tetragonal Ba₂YCu₃O₆ | r2SCAN+U | calculated minimum direct band gap: 1.49 eV
Mg₃WO₆ (space group P2₁/c, monoclinic) | HSE06 | calculated minimum direct band gap: 4.78 eV | ρ: 5.75 g/cc | ΔE vs. competing phases: 64 meV atom⁻¹
Y2ZrO5 (space group Cmc21) | HSE06 | calculated minimum direct band gap: 6.16 eV
CdZnTe2 (space group R3m) | HSE06 | calculated minimum direct band gap: 1.66 eV
Ca₃Ga₂N₄ (space group I4₁/acd, tetragonal) | HSE06 | calculated minimum direct band gap: 2.79 eV | calculated band gap in the presence of spin-orbit coupling: 2.79 eV | ρ: 4.23 g/cc | ΔE vs. competing phases: 14 meV atom⁻¹; vs lab value: Ca3Ga2N4 (β, tetragonal): density = 4.195 g/cm³ (X-ray density)
ZnInCl₃ (space group P1, triclinic) | HSE06 | calculated minimum direct band gap: 4.02 eV
BaSe₃ (space group P4̄2₁m, tetragonal) | HSE06 | calculated minimum direct band gap: 1.99 eV | calculated band gap in the presence of spin-orbit coupling: 1.84 eV; vs lab value: smallest direct gap = 1.7 eV (powder, optical absorption edge), band gap = 1.6 eV (powder, optical absorption edge)
Sm(OH)₂Br (space group P2₁/m, monoclinic) | HSE06+D3 (remark: 4f levels left out) | calculated minimum direct band gap: 5.37 eV
K₂CuAs (space group Cmcm, orthorhombic) | HSE06 | calculated minimum direct band gap: 2.02 eV
RbCuO (space group I4/mmm) | HSE06 | calculated minimum direct band gap: 2.78 eV
Cu₂HgGeTe₂S₂ (space group C2, monoclinic) | HSE06 | calculated minimum direct band gap: 0.64 eV
Pb2O(SO4) (space group C2/m) | HSE06 | calculated minimum direct band gap: 4.55 eV | ρ: 6.77 g/cc | ΔE vs. competing phases: -16 meV atom⁻¹; vs lab value: density = 6.92 g/cm³ (lanarkite, single crystal, flotation)
chalcopyrite CdGeP2 (space group I-42d) | r2SCAN | calculated minimum direct band gap: 1.25 eV; vs lab value: band gap = 1.8 eV (chalcopyrite, 298 K)
Cu2BeSnTe4 (space group I-4) | HSE06 | calculated minimum direct band gap: 0.96 eV
BiAsS3 (space group P21/c) | HSE06+D3 | calculated minimum direct band gap: 2.06 eV | ρ: 5.60 g/cc | ΔE vs. competing phases: 33 meV atom⁻¹
Ba₆Mo₃O₁₄ (space group P3, trigonal) | r2SCANh | calculated minimum direct band gap: 1.15 eV | calculated band gap in the presence of spin-orbit coupling: 1.10 eV | ρ: 5.31 g/cc | ΔE vs. competing phases: 95 meV atom⁻¹
Pb₃GeS₄ (space group I4/mmm, tetragonal) | HSE06 | calculated minimum direct band gap: 0.50 eV
Hf₂ZrN₄ (space group Cmcm, orthorhombic) | HSE06 | calculated minimum direct band gap: 1.00 eV
Cu₂HgSiTe₂Se₂ (space group C2, monoclinic) | HSE06 | calculated minimum direct band gap: 0.83 eV
SnSb₂Te₄ (space group R3̄m, rhombohedral) | HSE06 | calculated minimum direct band gap: 0.65 eV
Ag₂BeSnSe₄ (space group I4̄2m, tetragonal) | HSE06 | calculated minimum direct band gap: 0.71 eV | calculated band gap in the presence of spin-orbit coupling: 0.62 eV
ordered Ga₀.₇₅Al₀.₂₅N (space group Pmn2₁, orthorhombic) | HSE06 | calculated minimum direct band gap: 3.82 eV | calculated band gap in the presence of spin-orbit coupling: 3.81 eV; vs lab value: Ga0.75Al0.25N (alloy, P63mc): band gap = 3.95 eV (film, 106 nm, 300 K, spectroscopic ellipsometry)
GdI₄ (space group C2/m, monoclinic) | HSE06 | calculated minimum direct band gap: 2.72 eV
SrSi₇P₁₀ (space group P1, triclinic) | HSE06 | calculated minimum direct band gap: 1.48 eV